* B1 cadmium oxide: PET-MAD-S 1.6 (machine-learned potential) bulk modulus 148 GPa [experimental value: bulk modulus 147 GPa (powder, high-pressure X-ray diffraction)]
* ordered Cd0.4Zn0.6S0.8Te0.2 (R3m): PET-OMat-S (machine-learned potential) bulk modulus 53 GPa
* Sc2TaNbN4 (P-6m2): PET-MAD-S 1.6 (machine-learned potential) bulk modulus 249 GPa
* LiMnAsO4 (lithium manganese arsenate) (I-4): PET-OMat-S (machine-learned potential) bulk modulus 50 GPa
* Cd3HgTeS3 (Cm): SevenNet-l3i5 (machine-learned potential) bulk modulus 47 GPa
* BaSrZnTeO6 (F-43m): DFT (PBEsol) bulk modulus 137 GPa
* Al3GaSb3As (R3m): PET-OMAD-S (machine-learned potential) bulk modulus 54 GPa
* SiC3 (Imm2): DFT (PBEsol) bulk modulus 287 GPa
* CsCl-type FeTi: r2SCAN meta-GGA bulk modulus 205 GPa
* B6P5N (P31m): PET-MAD-S 1.6 (machine-learned potential) bulk modulus 185 GPa
* Ba2SrPt3Sb3 (R32): PET-MAD-S 1.6 (machine-learned potential) bulk modulus 65 GPa
* KIn2Ga (F-43m): DFT (PBEsol) bulk modulus 31 GPa
* InAlSO2 (P1): MACE-MPA-0 (machine-learned potential) bulk modulus 64 GPa
* TaNbC2 (P4/mmm): BLYP bulk modulus 287 GPa
* Al2GaAs3 (Cmc21): PET-OMAD-S (machine-learned potential) bulk modulus 69 GPa
* Al4As2PSb (Cm): DFT (PBE) bulk modulus 65 GPa